r²SCAN run on BaSrLaTaO₆ in Cm (remark: doubtful: the cell and its end members may not have kept one structure) finished: energy relative to the composition-weighted average of Ba₂LaTaO₆ and Sr₂LaTaO₆ in their C2/m forms = 5.672 meV per atom
PBEsol+DMFT run on MnAlTe in F-43m (remark: not the ground state) finished: long-time d-shell moment in the paramagnet (maximum over sites) = 3.599 μB, largest instantaneous d-shell magnetic moment = 3.700 μB
LDA run on CoAl₄ intermetallic in R-3m finished: density of states within about 0.2 eV of the Fermi energy = 0.522 states/eV per atom, electron spin polarization in an energy window around EF = -9.95 %, largest on-site spin moment = 0.397 μB
HSE run on TaPt3Zn2 in P4/mmm, on the lattice of VPt3Zn2 finished: computed band gap = 0.0 eV
LDA run on MgRhCu₂ intermetallic in P4/mmm finished: average volume per atom = 13 A^3/atom
rVV10 run on Ti₂MoS₄Se₂ in P-6m2, cell parameters taken from W₂MoS₄Se₂ (remark: without LO-TO splitting) finished: highest Γ-point phonon frequency = 405 cm-1
SevenNet-l3i5 (machine-learned potential) run on ordered GeS₀.₅Te₀.₅ in Cm, under biaxial strain of +0.5% in the (100) plane (remark: doubtful: it relaxed to a cell whose proportions differ from the given one's by over 8%; without LO-TO splitting) finished: highest Γ-point phonon frequency = 212 cm-1
LDA run on TaWSe₃Te in P3m1 finished: ΔHf = -0.5 eV/atom
PET-OMat-S (machine-learned potential) run on barium palladium hydride (BaPdH₂) in R-3m (remark: without LO-TO splitting) finished: highest Γ-point phonon frequency = 1792 cm-1
GGA-PBEsol run on Cu₂InBTeSe₃ in P1 finished: directional harmonic mean hole mass ⟨1/mh*⟩⁻¹ = 0.195 mₑ, Voigt–Reuss–Hill shear modulus = 29.71 GPa, Young's modulus (Voigt–Reuss–Hill average) = 78.37 GPa, ω_max(Γ) of the simulation cell = 533.8 cm-1, energy relative to the composition-weighted average of Cu₂InBSe₄ and Cu₂InBTe₄ in their I-4 forms = 12.15 meV per atom, VRH Poisson's ratio = 0.319
PET-OMat-S+D3(BJ) (machine-learned potential) run on Li2HfCl6 in R-3 finished: average volume per atom = 22 A^3/atom
r2SCAN0 run on BaBeSbH in P3m1, cell parameters taken from SrBeSbH finished: computed minimum direct energy gap = 3.519 eV
WC run on GeC in R-3m finished: computed minimum direct energy gap = 1.672 eV
r²SCAN run on GaPTe₂ in R-3m finished: density of states within about 0.2 eV of the Fermi energy = 0.239 states/eV per atom, average Fermi velocity = 5.807 10⁵ m/s
GGA-PBEsol run on SiPt in Pm-3m finished: average volume per atom = 14 A^3/atom [measured: SiPt (Pnma): volume 14.79 Å³/atom (diffraction)]
evGW0@r2SCAN run on Li2ScO6Cl in R-3 finished: computed band gap = 4.6 eV
SevenNet-l3i5+D3(BJ) (machine-learned potential) run on BaCa3O4 in P4/mmm finished: elastic constant C44 = 45.85 GPa, VRH Poisson's ratio = 0.255, longitudinal sound speed in the polycrystalline material = 6.237 km s⁻¹, speed of sound (shear waves, polycrystal) = 3.578 km s⁻¹, Debye temperature from elastic constants = 467.9 K
r²SCAN run on BaMgPF in P4/nmm finished: elastic constant C33 = 71.48 GPa, elastic constant C44 = 30.18 GPa, VRH Poisson's ratio = 0.249, longitudinal sound speed in the polycrystalline material = 4.875 km s⁻¹, speed of sound (shear waves, polycrystal) = 2.818 km s⁻¹, Debye temperature from elastic constants = 331.9 K
LDA run on copper zinc titanium sulfide (Cu₂ZnTiS₄) in I-42m finished: computed minimum direct energy gap = 0.833 eV
MACE-MPA-0 (machine-learned potential) run on ScIrNiIn intermetallic in F-43m finished: Voigt–Reuss–Hill shear modulus = 36.21 GPa, Young's modulus (Voigt–Reuss–Hill average) = 100.0 GPa, elastic constant C11 = 157.0 GPa, elastic constant C12 = 132.5 GPa, elastic constant C44 = 71.94 GPa, VRH Poisson's ratio = 0.382
r²SCAN run on Ta₄W₂Mo₃ intermetallic in P-3m1 finished: density of states within about 0.2 eV of the Fermi energy = 0.598 states/eV per atom
SevenNet-0 (machine-learned potential) run on ordered In₀.₂₅Al₀.₇₅P₀.₅Sb₀.₅ in Cm, under biaxial strain of +2% in the (001) plane finished: lowest zone-center optical phonon frequency (negative if imaginary) = 60.25 cm-1
PET-OMat-S (machine-learned potential) run on Co4N in Pm-3m, +2% uniaxial strain along [111], other dimensions held (remark: without LO-TO splitting) finished: highest Γ-point phonon frequency = 606 cm-1
r2SCAN+D4 run on gold copper gallium oxide (AuCuGa₂O₄) in P-6m2 finished: electron band mass = 0.45 mₑ